Calculations on Cs2NaGaF6 in Fm-3m with hybrid DFT (HSE06) yield a calculated minimum direct band gap of 8.41 eV, a density of 4.67 g/cc and an energy above the lowest-energy combination of other phases of 10 meV/atom.
Calculations on Pd2Cu in I4/mmm with DFT (r2SCAN) yield an occupied Cu d-band center of -2.06 eV.
Calculations on Eu2O2(SO4) (europium oxysulfate) in C2/c, monoclinic with the Hubbard-I limit (on PBEsol, with multiplets scaled to measurement) yield a charge transfer energy Δ_CT from the occupied bands to the 4f shell of 3.31 eV and a Ln valence from DFT+Hubbard-I of 3.
With DFT (r2SCAN), we obtain for Ac3Au3Sb4 in I-43d, cubic a magnetization M of 0.00 Bohr magnetons per atom.
Calculations on Be4MoO3N2 in P3m1, trigonal with DFT (r2SCAN) yield a shear modulus of elasticity of 178 GPa and a modulus of elasticity of 431 GPa.
With r2SCAN+rVV10, we obtain for PaCl4 (protactinium tetrachloride) in I41/amd, tetragonal a bulk modulus B of 41 GPa.
With PBEsol+U+V (U and V by linear response), we obtain for LiMnPO4 (LMP) in Cmcm, orthorhombic (element: Mn) a maximum local magnetic moment (PBEsol+U+V) of 4.24 μB.
Calculations on BaLaAlHfO6 in F-43m with DFT (r2SCAN) yield a density of 7.59 g/cc, an energy above the lowest-energy combination of other phases of 100 meV/atom and an E_coh per atom of 6.83 eV per atom.